Computed values

HgCu (P-6m2) by LDA → density of states within about 0.2 eV of the Fermi energy 0.301 states/eV per atom
LuScS2Br2 (Pmm2) by r2SCANh → calculated electronic band gap 3.17 eV
InY₃O (Pm3̄m) by r²SCAN → density 6.076 g/cc, average nearest-neighbor distance 2.583 Å, a-axis lattice constant 4.772 Å, mean distance between the indium site and the 12 closest atoms 3.374 Å
Ag₃C₃N₃Te₂S (Cm) by GGA-PBEsol (remark: doubtful: it relaxed to a cell whose proportions differ from the given one's by over 8%) → polycrystalline P-wave velocity 3.221 km/s, S-wave velocity of the polycrystalline material 1.417 km/s, Debye temperature (elastic) 161.2 K
Nb₄Ta₃ (I4/mmm), +0.75% (110) biaxial strain by r2SCAN+D3(BJ) → density of states within about 0.2 eV of the Fermi energy 1.407 states/eV per atom, E_strain 1.211 meV per atom, half-trace of the in-plane stress tensor (compression negative) 1.242 GPa
Nb₅C₂N₃ (P6̄m2) by WC → E_form -1.07 eV atom⁻¹
Ga₂ZnS₂Te₂ (P1) by GGA-PBEsol → V/N 25.0 A^3/atom
Sc₃LuC₂Cl₄ (Pm) by rVV10 (remark: doubtful: it relaxed to a cell whose proportions differ from the given one's by over 8%) → bulk modulus 49 GPa
Mg3BN3 (P4/mmm) by r2SCANh → V/N 10.6 A^3/atom [experiment: Mg3BN3 (P63/mmc): volume = 12.46 Å³/atom (diffraction)]
Sc₄La (I4/mmm), -1.2% uniaxial strain parallel to [001] by GGA-PBEsol → lowest optical phonon frequency at Γ (imaginary shown as negative) 60.27 cm^-1
WSSe (P6̄m2) by HSE06+D3 → calculated direct gap Eg,dir 1.346 eV [experiment: WSSe (alloy, P63/mmc): optical gap = 1.77 eV (1 layer, micro-photoluminescence peak)]
V₄Ta₂C₃N₃ (P3m1), at the lattice parameters of Ta₂Nb₄C₃N₃ by GGA-PBEsol → density of states within about 0.4 eV of the Fermi energy 0.612 states/eV per atom
PbLaSbO₆ (P312), -1% (112̄0) biaxial strain by SCAN → E_strain 1.524 meV per atom, half-trace of the in-plane stress tensor (compression negative) -1.747 GPa
WPd3 (I4/mmm) by HSE → V/N 14.6 A^3/atom
MoTiZr (I4mm) by r2SCAN-L → calculated electronic band gap 0.00 eV
NbTa₂AsB₂ (Amm2) by TM → E_form -0.10 eV atom⁻¹
PdZrTiHf (P4mm) by GGA-PBEsol (remark: without LO-TO splitting) → ω_max(Γ) 246 cm^-1
Sn₂Ge₅C (Cmm2) by OFR2 → E_form 0.33 eV atom⁻¹
CuYAs (P6₃/mmc) by HSE (remark: doubtful: it includes the strain energy of another functional's geometry) → E_form -1.03 eV atom⁻¹
In2AlP2As (P-3m1) by r²SCAN → density 5.484 g/cc, average nearest-neighbor distance 2.672 Å, a-axis lattice constant 3.801 Å, c-axis lattice parameter 9.523 Å, mean distance between the arsenic site and the 6 closest atoms 2.819 Å
AlZn3 (R-3m) by r2SCAN+D3(BJ) → V/N 14.5 A^3/atom
SnRh (P6₃/mmc), at the lattice parameters of RhBi by GGA-PBEsol → lowest optical phonon frequency at Γ (imaginary shown as negative) 107.2 cm^-1
wurtz-stannite ZnCu₂SiS₄, pressure: 2.5 GPa by r²SCAN → longest Cu–neighbour distance in the first coordination sphere 2.281 Å, volume strain εV -2.659 %
In2BiSbS4 (P2/m) by r²SCAN → E_form -0.36 eV atom⁻¹
Cr₂MnSe₄ (P1̄) by GGA-PBEsol → Debye temperature (elastic) 303.1 K
PdNbSi (Pnma), at the lattice parameters of HfPdSi by LDA → calculated electronic band gap 0.00 eV
ZnBaSi₂N₄ (I4̄) by PET-MAD-S 1.6 (machine-learned potential) → V/N 12.6 A^3/atom
ordered Al₀.₂₅In₀.₇₅N (P4̄3m) by N12 (remark: doubtful: the k-mesh, or the interpolation on it, may be too coarse) → ε(0) 13.4
ZrF4 (Fdd2) by r²SCAN (remark: without LO-TO splitting) → ω_max(Γ) 660 cm^-1
ZrTa2Rh9 (P-3m1), +1% uniaxial strain along [11-20] by r²SCAN → density of states within about 0.4 eV of the Fermi energy 0.638 states/eV per atom, E_strain 1.775 meV per atom, uniaxial stress (tension positive) 3.817 GPa
PdTa₂ (P4/nmm) by PBEsol+DMFT → highest long-lived on-site d-electron moment in the paramagnetic (PM) phase 0.000 μB, instantaneous d-shell moment (maximum over sites) 0.806 μB, QP mass enhancement 1.005
Ag₂BaAs₂ (I4/mmm), at the lattice parameters of BaAg₂Si₂ by r²SCAN (remark: without LO-TO splitting) → ω_max(Γ) 241 cm^-1